Simulation summary

Ga2TeSe (P63mc) by rev-vdW-DF2 => volume 27.9 Å³ per atom
SnSi2 (Pm) by r²SCAN => volume 24.6 Å³ per atom
Cd2GeSe4 (P1) by GGA-PBEsol (remark: doubtful: it relaxed to a cell whose proportions differ from the given one's by over 8%) => formation energy -0.35 eV per atom
RhAgP2O8 (C2/m) by GGA-PBEsol => density of states within about 0.4 eV of the Fermi level 0.511 states/eV per atom, largest spin moment on one atom 0.000 μB
In5AlAs2P4 (P1), +1% biaxial strain in the (010) plane by PET-OMAD-S+D3(BJ) (machine-learned potential) => energy relative to the unstrained cell 1.576 meV/atom, mean in-plane stress, positive in tension 1.018 GPa
Sc2CoGaGe (C2/m) by HSE06 => density of states within about 0.2 eV of the Fermi level 0.403 states/eV per atom
La3RuSi (Pm-3m) by SCAN => volume 30.6 Å³ per atom
ordered Bi2S1.5Te1.5 (Cm) by r2SCAN+D4 => electron effective mass 0.24 electron masses
ordered Zr0.8Ti0.2Se (C2/m) by mBEEF => volume 21.5 Å³ per atom
CdIn2SiO6 (R3), R3 order with 38% unlike pairs by HSE06 => formation energy -1.77 eV per atom
Hf2Ta2S5Se3 (P3m1), external pressure of 6 GPa by r²SCAN => calculated band gap 0.00 eV
Cd6STe5 (P3m1) by LDA (remark: doubtful: the gap is so narrow that the bands may be inverted) => electron effective mass 0.05 electron masses
Cr2OTeBr2 (Pmmn), external pressure of 1 GPa by r2SCAN+rVV10 => density of states within about 0.4 eV of the Fermi level 0.362 states/eV per atom, spin polarisation near the Fermi level 80.95 %, largest spin moment on one atom 3.193 μB
VWO4 (Pmc21) by HSE06 => calculated band gap 0.00 eV
ZnIn4P4Se (R3m) by SevenNet-0 (machine-learned potential) => shear modulus (Hill average) 27.03 GPa, Young's modulus (Hill average) 69.60 GPa, elastic constant C11 94.40 GPa, elastic constant C12 37.20 GPa, elastic constant C13 33.49 GPa, elastic constant C33 93.86 GPa
KFeSe2 (C2/c), biaxially strained by +1.5% in the (001) plane, cell otherwise fixed by GGA-PBEsol => hole mass (harmonic mean over directions) 0.964 m_e, largest spin moment on one atom 2.726 μB, energy relative to the unstrained cell 1.373 meV/atom, mean in-plane stress, positive in tension 0.616 GPa; vs measured: unstrained KFeSe2 (C2/c): ordered moment 3 μB (for Fe, give or take 0.2)
Ge2Sn7C (Imm2) by GGA-PBEsol => density of states within about 0.2 eV of the Fermi level 0.283 states/eV per atom
Ag13In3 (Amm2) by GGA-PBEsol => calculated band gap 0.00 eV
MoNi7 (Fm-3m), -4.5% biaxial strain in the (001) plane, other dimensions held by GGA-PBEsol => magnetic moment 0.02 μB per atom
CaMgCo4 (F-43m), +1.5% [001] uniaxial strain by LDA => density of states within about 0.2 eV of the Fermi level 1.478 states/eV per atom, spin polarisation near the Fermi level -51.52 %, largest spin moment on one atom 1.268 μB, magnetocrystalline anisotropy (positive for an easy axis) 0.050 meV/atom, magnetocrystalline anisotropy per volume (positive for an easy axis) 0.599 MJ/m³, orbital moment of the most magnetic element 0.101 μB
Cr2PdTe6 (P-31m) by rev-vdW-DF2 => formation energy -0.19 eV per atom
WMoS3Te, sheet by HSE06@PBE => calculated band gap 1.86 eV
C2Cl3N (P21/c), external pressure of 1.5 GPa by r2SCAN+D3(BJ)+SOC => volume 18.5 Å³ per atom
CdTe (P42/mnm) by PET-OMat-S (machine-learned potential) => volume 38.3 Å³ per atom; vs measured: CdTe (F-43m): volume 34.01 Å³/atom (diffraction)
FeCo2Ni2Pt (Amm2), ordered Amm2 structure with 50% unlike-atom pairs by PET-OMat-S (machine-learned potential) => formation energy -0.08 eV per atom
Mn2Pd5Si (Pbam) by MACE-MPA-0 (machine-learned potential) (remark: not the ground state) => volume 14.8 Å³ per atom
Y4Co3Pt (P4/mmm) by MACE-MPA-0 (machine-learned potential) => lowest optical phonon at the zone centre (negative if imaginary) 79.76 cm⁻¹
Ti6NiAl (Pm-3), ε_biax = -0.5% in the (001) plane by optPBE-vdW => volume 15.8 Å³ per atom
Co2NiGe (P4/mmm) by r²SCAN => density 9.136 g/cm³, mean distance to the nearest neighbour 2.451 Å, lattice constant a 3.466 Å, lattice constant c 3.771 Å, mean distance from the Ge site to its 12 nearest neighbours 2.524 Å
BiCrCl6 (C2), at the lattice parameters of BiCrBr6 by DD-RSH-CAM => calculated band gap 5.00 eV
tetradymite (Bi2Te2S) (R-3m), +4.5% shear strain between [1-100] and [0001] by SevenNet-l3i5+D3(BJ) (machine-learned potential) => energy relative to the unstrained cell 4.215 meV/atom, shear stress 0.931 GPa
β-MoSi2, -0.5% [11-20] uniaxial strain by PET-MAD-S 1.6 (machine-learned potential) => energy relative to the unstrained cell 0.323 meV/atom, uniaxial stress, positive in tension -1.582 GPa